DFT results

- Al2NiNb (#119): DFT-PBEsol density of states within about 0.2 eV of the Fermi level 0.850 states/eV per atom
- B1 YTe: DFT-PBE density of states within about 0.2 eV of the Fermi level 0.589 states/eV per atom, mean Fermi velocity 7.798 10⁵ m/s, shear modulus (Hill average) 21.82 GPa, Young's modulus (Hill average) 58.61 GPa, elastic constant C11 155.3 GPa, elastic constant C12 15.80 GPa
- Pt6SiGe2 (#174): DFT (LDA) density of states within about 0.2 eV of the Fermi level 0.217 states/eV per atom
- CoRh4Al5 (P4/m): DFT-PBE density of states within about 0.2 eV of the Fermi level 0.300 states/eV per atom
- PtNi (#166): AM05 density of states within about 0.2 eV of the Fermi level 1.524 states/eV per atom, mean Fermi velocity 3.283 10⁵ m/s, spin polarisation near the Fermi level -62.79 %, largest spin moment on one atom 0.746 μB [observed: Ni0.5Pt0.5 (alloy, Fm-3m): ordered moment = 0.28 μB (for Ni, magnetic diffuse neutron scattering)]
- LaZr3Si4 (Pm), -2.25% biaxial strain in the (001) plane: DFT-r2SCAN density of states within about 0.2 eV of the Fermi level 0.414 states/eV per atom, energy relative to the unstrained cell 12.50 meV/atom, mean in-plane stress, positive in tension -4.611 GPa
- NbHfBa2O6 (#123): DFT-PBEsol density of states within about 0.2 eV of the Fermi level 0.230 states/eV per atom
- Al2Ru4NbTi (#123): WC density of states within about 0.2 eV of the Fermi level 0.624 states/eV per atom
- Ti3HfSi4 (#6), under biaxial strain of -1.2% in the (001) plane: DFT-PBE density of states within about 0.2 eV of the Fermi level 0.303 states/eV per atom, energy relative to the unstrained cell 4.118 meV/atom, mean in-plane stress, positive in tension -3.419 GPa
- PtPdSi2 (Pmc21), +2% uniaxial strain along [001], other dimensions held: DFT-PBEsol density of states within about 0.2 eV of the Fermi level 0.245 states/eV per atom, energy relative to the unstrained cell 4.800 meV/atom, uniaxial stress, positive in tension 5.288 GPa
- MnCoPd3Ni3 (P-4m2): DFT-PBE density of states within about 0.2 eV of the Fermi level 1.073 states/eV per atom, spin polarisation near the Fermi level -64.24 %, largest spin moment on one atom 3.526 μB
- Ba2PdO3 (Immm), -1.5% biaxial strain in the (001) plane: DFT-PBEsol density of states within about 0.2 eV of the Fermi level 0.150 states/eV per atom, energy relative to the unstrained cell 5.561 meV/atom, mean in-plane stress, positive in tension -3.438 GPa